We ran vdW-DF3-opt1 on WGe2 (I4/mmm) and found that its atomic volume is 14.9 Å³/atom.

We ran r2SCAN-L on ε-TiO and found that its atomic volume is 10.3 Å³/atom. Experimentally, TiO (Fm-3m) has a volume of 9.89 Å³/atom (diffraction).

We ran PBEsol on orthorhombic AlIrCuTa (Pmmm) and found that its atomic volume is 14.6 Å³/atom.

When tetragonal W3Ta2Ti (P4/mmm) is calculated with EAM (force field), the atomic volume is 16.7 Å³/atom.

When orthorhombic MgPb2SSe2 (Imm2) is calculated with HSE06, the atomic volume is 25.5 Å³/atom.

We ran MS-B86bl on tetragonal ZnO (I4/m) and found that its atomic volume is 14.6 Å³/atom. When ZnO (P63mc) is measured, the volume is 11.80 Å³/atom (diffraction).

We ran r2SCAN on orthorhombic Mg2CdOTe2 (C222) and found that its atomic volume is 22.9 Å³/atom.

When orthorhombic CaAu2SiS4 (Pmn2_1) is calculated with PET-MAD-S 1.6 (machine-learned potential), the atomic volume is 23.3 Å³/atom.

When orthorhombic Pb2Sn3S2Se3 (Imm2) is calculated with r2SCAN, the atomic volume is 27.5 Å³/atom.

We ran r2SCAN+D3(BJ)-ATM+SOC on orthorhombic AlRu3Ti4 (Pmmm) and found that its atomic volume is 14.6 Å³/atom.

We ran HSE06 on trigonal TiWSi3C5 (P3m1) (-2.4% uniaxial deformation along [11-20]) and found that its atomic volume is 11.2 Å³/atom.

When trigonal Mo3S3Se2Te (P3m1) is calculated with rVV10, the atomic volume is 20.6 Å³/atom.

We ran LDA on hexagonal SnAlNb4C2 (P-6m2) and found that its atomic volume is 14.8 Å³/atom.

When tetragonal GaTlCu2S4 (I-4) is calculated with HSE06, the atomic volume is 20.6 Å³/atom.

When LiZrPtTl (F-43m) is calculated with PBEsol, the atomic volume is 17.2 Å³/atom.

We ran rVV10 on HfZrPt2S8 (C2/m) and found that its atomic volume is 21.1 Å³/atom.